intermetallic ZrAg₂Cd [Fm3̄m] by LDA -> atomic volume 17.8 Å^3/atom
cubic cadmium fluoride, (001)-plane biaxial strain: +2.25% by PBE -> atomic volume 14.2 Å^3/atom [experiment: unstrained CdF2 (Fm-3m): volume 13.03 Å³/atom (diffraction)]
ordered Si₀.₅Ge₀.₅ [P3m1] by PET-OMAD-S (machine-learned potential) -> atomic volume 21.2 Å^3/atom
hexagonal lanthana, under an applied pressure of 7.5 GPa by PET-MAD-S 1.6 (machine-learned potential) -> atomic volume 15.3 Å^3/atom [experiment: La2O3 (Ia-3) at ambient pressure: volume 18.62 Å³/atom (diffraction)]
chalcopyrite lithium aluminum telluride by PBEsol -> atomic volume 29.5 Å^3/atom
Ca₂PI [R3̄m], under an applied pressure of 8 GPa by r2SCAN+D4 -> atomic volume 25.3 Å^3/atom [experiment: Ca2PI (R-3m) at ambient pressure: volume 29.75 Å³/atom (diffraction)]
galena (lead(II) sulfide), (001)-plane biaxial strain: +1% by PET-OMAD-S (machine-learned potential) -> atomic volume 26.2 Å^3/atom [experiment: unstrained PbS (Fm-3m): volume 26.15 Å³/atom (diffraction)]
fluorite-type CoSi2 [Fm-3m] by LDA -> atomic volume 12.3 Å^3/atom [experiment: volume 12.87 Å³/atom (diffraction)]
fluorite-type copper dialuminide [Fm3̄m] by PBEsol -> atomic volume 15.7 Å^3/atom [experiment: CuAl2 (I4/mcm): volume 14.96 Å³/atom (diffraction)]
platinum [Fm3̄m] by PBEsol -> atomic volume 15.0 Å^3/atom [experiment: volume 15.09 Å³/atom (diffraction)]
intermetallic TiWMoNi [F4̄3m] by LDA -> atomic volume 13.9 Å^3/atom
MAX-phase Ti₂CGe, +1.5% [0001] uniaxial strain by MACE-MPA-0 (machine-learned potential) -> atomic volume 13.5 Å^3/atom
rocksalt lanthanum antimonide [Fm3̄m], (001)-plane biaxial strain: -2% by PBEsol -> atomic volume 32.4 Å^3/atom [experiment: unstrained LaSb (Fm-3m): volume 33.93 Å³/atom (diffraction)]
fcc lanthanum [Fm3̄m], (001)-plane biaxial strain: +2% by PBE -> atomic volume 37.6 Å^3/atom [experiment: unstrained La (Fm-3m): volume 37.13 Å³/atom (diffraction)]
CdZn₂SSe₂ [I4̄m2] by PBEsol -> atomic volume 23.1 Å^3/atom
rocksalt barium sulfide [Fm3̄m], (001)-plane biaxial strain: -1% by PBEsol -> atomic volume 31.4 Å^3/atom [experiment: unstrained BaS (Fm-3m): volume 32.58 Å³/atom (diffraction)]